DFT results

formula & space group & system & lab value & functional & remark & result \\
\hline
bismuth tetroxide (BiO2) & C2/c & under biaxial strain of +1% in the (001) plane & unstrained BiO2 (C2/c): optical gap = 2.0 eV (at an unstated temperature) & GW (G0W0@r2SCAN) & - & theoretical min. direct gap 2.365 eV \\
Zr3TiO8 & I-42m & +1.6% biaxial strain parallel to (001), zero out-of-plane strain & - & HSE06 hybrid DFT & - & theoretical min. direct gap 5.106 eV \\
Co2In3MnS8 & R-3m & - & - & r2SCAN meta-GGA & - & density ρ 4.497 g/cm3; mean nearest-neighbour distance 2.389 Å; unit-cell edge length a 7.417 Å; unit-cell edge length c 17.99 Å; mean Co-site bond distance (CN = 4) 2.320 Å \\
Fe3Ni5 & R-3m & under an applied pressure of 2.5 GPa & - & DFT (PBEsol) & - & V/N 10.5 Å³ per atom \\
NbCr3CN3 & P3m1 & - & - & PET-OMat-S (machine-learned potential) & - & incompressibility 276 GPa \\
TaCoSi & Pnma & - & - & PET-OMat-S (machine-learned potential) & - & arithmetic mean of the Voigt and Reuss shear moduli 120.9 GPa; VRH-averaged elastic modulus E 307.2 GPa; Poisson's ratio (Voigt–Reuss–Hill average) 0.271; isotropic aggregate VP 5.877 km s⁻¹; aggregate shear-wave velocity VS 3.295 km s⁻¹; Debye temperature from elastic constants 460.6 K \\
matlockite-type BaFI & P4/nmm & - & volume = 28.74 Å³/atom (diffraction) & optB88-vdW & - & V/N 29.7 Å³ per atom \\
Hf9Ta2NbO3 & P-3m1 & -0.75% [0001] uniaxial strain & - & r2SCAN meta-GGA & - & unit-cell edge length a 6.270 Å; unit-cell edge length c 7.615 Å; density ρ 13.51 g/cm3; mean nearest-neighbour distance 2.391 Å; d_min(O–first shell) 2.209 Å; longest O–X distance (X = first-shell neighbor) 2.212 Å \\
Ti3TaIn2C2 & P3m1 & - & - & HSE06 hybrid DFT & - & theoretical E_gap 0.00 eV \\
Zr5In2Ge & I4/mmm & - & - & r2SCAN meta-GGA & - & density ρ 7.446 g/cm3; mean nearest-neighbour distance 3.055 Å; unit-cell edge length a 4.375 Å; unit-cell edge length c 17.68 Å; mean Ge-site bond distance (CN = 12) 3.059 Å \\
BaZnPb6 & P4/mmm & - & - & HSE06 hybrid DFT & - & DOS near EF (about ±0.2 eV) 0.383 states/eV per atom \\
potassium hexafluoroantimonate(V) (KSbF6) & R-3 & - & - & HSE06 hybrid DFT & - & formation energy from the elements -2.65 eV/atom \\
MgZnO2 & Cm & - & MgZnO2 (alloy, P63mc): band gap = 4.5 eV (film) & HSE06@PBE & - & theoretical min. direct gap 3.649 eV \\
BaNiO3-type barium titanium selenide & - & +1% [0001] uniaxial strain & - & DFT (PBEsol) & doubtful & DOS near EF (about ±0.2 eV) 0.350 states/eV per atom \\
NbAu & Pnma & - & - & PET-OMat-S (machine-learned potential) & - & incompressibility 173 GPa \\
C6H2B2Cl2O4 & P-1 & - & - & r2SCAN meta-GGA & doubtful: it includes the strain energy of another functional's geometry & formation energy from the elements -0.86 eV/atom \\